DFT results

## Sr2TiZrO6 [P4/mmm]
PET-MAD-S 1.6 (machine-learned potential) results
average volume per atom: 13.1 Å^3/atom

## Ni3ISn2N [R3m], -1.5% uniaxial strain along [1-100]
MACE-MPA-0 (machine-learned potential) results
strain energy per atom: 0.554 meV/atom
uniaxial stress σ (positive in tension): -0.707 GPa

## NaAg3I4 [P-43m]
r²SCAN results
electron effective mass: 0.24 m_0

## TiMo2SnS8 [C2/m], +1.6% biaxial strain in the (001) plane
BLYP results
DOS near EF (about ±0.4 eV): 0.529 states/eV per atom

## TaIrAl2 [I-4m2], uniaxial strain ε = -1.2% along [110]
revTPSS results
D(EF): 0.556 states/eV per atom
mean Fermi velocity ⟨vF⟩: 3.558 10⁵ m/s

## Ga2NAs [Pmn21]
HSE06 results
computed bandgap energy: 0.00 eV

## wurtzite AlSb
PBEsol+SOC results
computed smallest valence-to-conduction band gap at the same k-point: 0.648 eV
lab value: AlSb (F-43m): smallest direct gap = 2.22 eV

## GeSc2Te4 [Cmme]
PBE results
energy relative to the I-4m2 ordering: 7.853 meV/atom

## BiSb [R3m]
MACE-MPA-0 (machine-learned potential) results
average volume per atom: 34.8 Å^3/atom

## InGaAlSb3 [Imm2]
PBEsol results
lowest zone-center optical phonon frequency (negative if imaginary): 41.68 1/cm

## Ga2PAs [Pmn21], +2% biaxial strain in the (001) plane
MACE-MPA-0 (machine-learned potential) results
strain energy per atom: 5.932 meV/atom
⟨σ∥⟩ (tension positive): 2.054 GPa

## Fe3BiO8 [R-3m]
MACE-MPA-0 (machine-learned potential) results
remark: doubtful: it relaxed to a cell whose proportions differ from the given one's by over 8%
lowest zone-center optical phonon frequency (negative if imaginary): -111.3 1/cm

## Na7AgB4O10 [P1]
MACE-MPA-0 (machine-learned potential) results
formation energy from the elements: -2.09 eV atom⁻¹

## La2ScAlO6 [P4/mmm]
PBE results
remark: doubtful
harmonic average of the effective mass of holes over crystal directions: 1.040 m_0

## ScV3As5 [P-62m], at 4 GPa
PBEsol results
DOS near EF (about ±0.2 eV): 0.739 states/eV per atom
spin polarization around the Fermi energy: 27.31 %
maximum local spin moment: 0.727 μ_B

## In2AlN3 [P3m1]
HSE06 results
computed smallest valence-to-conduction band gap at the same k-point: 1.384 eV

## Cu2ZnSnS4 [I-4]
PBE+D3 results
formation energy from the elements: -0.54 eV atom⁻¹
lab value: formation enthalpy = -467.6 kJ/mol, or -0.6058 eV/atom

## AgCu2Au [P3m1], (10-10) biaxial strain, ε = -2.4%
LDA results
computed bandgap energy: 0.00 eV

## hexagonal ZnTe [P63mc], (0001) biaxial strain, ε = +0.8%
PBE results
strain energy per atom: 0.979 meV/atom
⟨σ∥⟩ (tension positive): 0.739 GPa

## NaMnH3 [Pm-3m], +1.5% biaxial strain in the (111) plane, other dimensions held
SevenNet-0 (machine-learned potential) results
remark: not the ground state
strain energy per atom: 1.571 meV/atom
⟨σ∥⟩ (tension positive): 1.770 GPa

## SnSSe, 2D slab
r²SCAN results
IP: 6.50 eV

## Zr3HfO8 [P4/mmm]
PBE results
remark: doubtful: it includes the strain energy of another functional's geometry
formation energy from the elements: -3.41 eV atom⁻¹

## AlB5As6 [Pm], +1% biaxial strain in the (100) plane
rev-vdW-DF2 results
lattice parameter a: 6.088 Å
length of lattice vector b: 3.526 Å
lattice constant c: 8.720 Å
crystal density: 4.706 g/cm3
average distance from each atom to its closest neighbor: 2.120 Å
minimum first-shell coordination distance d_min of As: 2.057 Å

## NaSbS2 [R-3m]
PBEsol results
average volume per atom: 22.3 Å^3/atom
lab value: NaSbS2 (P-1): volume = 23.95 Å³/atom (diffraction)